Calculated properties

* YSH (P63/mmc), -1% biaxial strain in the (11-20) plane: SCAN0 cell volume per atom 14.8 A^3/atom
* In2Sb2S3Se3 (R3m): rVV10 min. optical phonon freq. at Γ (imag. as negative) 20.17 cm^-1
* CoIr3 (P4/mmm): PBEsol+DMFT maximum long-time d-shell magnetic moment in the paramagnetic phase 0.394 μB, maximum short-time (τ = 0) d-shell moment 1.527 μB, quasiparticle mass renormalization 1.209
* RaBaSrSe3 (C2/m): DFT (PBEsol) (remark: doubtful: it relaxed to a cell whose proportions differ from the given one's by over 8%) formation energy per atom -2.00 eV/atom
* InGa2N2As (Imm2), -0.75% biaxial strain in the (001) plane: DFT (r2SCAN) DOS within ~0.2 eV of EF 0.108 states/eV per atom, elastic strain energy 0.872 meV/atom, average in-plane stress (tensile positive) -1.132 GPa
* Pd2AgAu (P2/m): hybrid DFT (HSE06) DOS within ~0.4 eV of EF 0.396 states/eV per atom, maximum zone-centre phonon frequency ω_max of the modelled cell 196.0 cm^-1
* Mg4InGaBi2N8 (Pm): optB88-vdW mh* (harmonic average over directions) 2.302 mₑ
* NiSn2 (Fm-3m): PET-OMat-S (machine-learned potential) formation energy per atom -0.17 eV/atom
* LiCaCO3F (P-6m2): DFT (r2SCAN) (remark: doubtful) mh* (harmonic average over directions) 1.409 mₑ
* Ag4SrSb2 (R-3m): DFT (r2SCAN) cell volume per atom 23.6 A^3/atom [experimental value: volume 23.19 Å³/atom (295 K, diffraction)]
* MoWN2 (P-6m2), on the lattice of ZrWN2: hybrid DFT (HSE06) calculated energy band gap 0.00 eV
* Ti4Cr (I4/m): SevenNet-l3i5 (machine-learned potential) VRH shear modulus G 7.25 GPa, isotropic Young's modulus in the Voigt–Reuss–Hill (VRH) scheme 21.27 GPa, elastic tensor component C11 131.2 GPa, elastic tensor component C12 101.3 GPa, elastic tensor component C13 90.84 GPa, elastic tensor component C33 147.3 GPa